DFT results

Within DFT-r2SCAN, La2NiPt6B [R-3m] is found to have a volume of 18.1 Å³/atom.
C9H11MnN9O2 [C2/c] was studied in r2SCAN+rVV10, where its volume equals 9.6 Å³/atom.
K9Sm3Si12O32F2 [P-1] was studied in DFT-r2SCAN, where its volume equals 15.4 Å³/atom. Measurements on it find a volume of 15.42 Å³/atom (294 K, diffraction).
Within DFT-r2SCAN, Sr3Ga2Sn3 [Cmcm] is found to have a volume of 29.3 Å³/atom.
SrDyAl3O7 [Cmm2] was studied in DFT-r2SCAN, where its volume equals 12.9 Å³/atom.
ZrCu9In2 [R-3m] was studied in DFT-r2SCAN, where its volume equals 14.0 Å³/atom.
Ra3Sc2S6 [I4/mmm] was studied in r2SCAN+rVV10, where its volume equals 28.7 Å³/atom.
La4ZnSe3 [I4/mmm] was studied in r2SCAN+rVV10, where its volume equals 28.6 Å³/atom.
Y2ScCBi [P4/mmm] was studied in DFT-r2SCAN, where its volume equals 22.2 Å³/atom.
PrNdH2I4 [P-6m2] was studied in r2SCAN+rVV10, where its volume equals 28.7 Å³/atom.
Within DFT-r2SCAN, SrNiRuGa2 [I-4m2] is found to have a volume of 18.8 Å³/atom.
Rb2Np3O8(TeO3)2 [P-1] was studied in r2SCAN+U, where its volume equals 17.9 Å³/atom.
C14H10N6 [P-1] was studied in r2SCAN+rVV10, where its volume equals 9.8 Å³/atom.
Within DFT-r2SCAN, Nb13In2 [P-1] is found to have a volume of 18.4 Å³/atom.
HfTi2C3 [Immm] was studied in DFT-r2SCAN, where its volume equals 11.0 Å³/atom.
AlTi3S6 [P-1] was studied in DFT-r2SCAN, where its volume equals 17.9 Å³/atom.
Within r2SCAN+rVV10, YAuTe2 [Ima2] is found to have a volume of 27.4 Å³/atom.
Ag3ZnGa7 [C2/m] was studied in DFT-r2SCAN, where its volume equals 18.4 Å³/atom.
Ti6O7 [P-1] was studied in r2SCAN+U, where its volume equals 11.0 Å³/atom.
KRaAmWO6 [F-43m] was studied in DFT-r2SCAN, where its volume equals 15.4 Å³/atom.
Within DFT-r2SCAN, Sc4Zr2Ga3N3 [C2/c] is found to have a volume of 15.9 Å³/atom.
MnNbOF5·4H2O [P21] was studied in r2SCAN+U+rVV10, where its volume equals 9.9 Å³/atom.
Within DFT-r2SCAN, AuBe5-type HfNi5 is found to have a volume of 12.1 Å³/atom.
Within DFT-r2SCAN, Sr2CoGaN [P4/mmm] is found to have a volume of 21.7 Å³/atom.
Mg2FeIrAs2 [P-1] was studied in DFT-r2SCAN, where its volume equals 16.8 Å³/atom.
Cs3Mn2SnBr9 [P-3m1] was studied in r2SCAN+U+rVV10, where its volume equals 33.4 Å³/atom.
Within DFT-r2SCAN, CsPuIrO6 [C2/m] is found to have a volume of 16.4 Å³/atom.
LiMgMoCl6 [P-31c] was studied in r2SCAN+U, where its volume equals 22.2 Å³/atom.
Within r2SCAN+rVV10, Fr3KPo2 [P-4m2] is found to have a volume of 60.8 Å³/atom.
Within r2SCAN+rVV10, Na3GdI2Br4 [C2] is found to have a volume of 33.1 Å³/atom.
Within r2SCAN+rVV10, BaIrGeBi [P4/nmm] is found to have a volume of 27.4 Å³/atom.
Within r2SCAN+rVV10, CsSrDyBr6 [P-31c] is found to have a volume of 41.4 Å³/atom.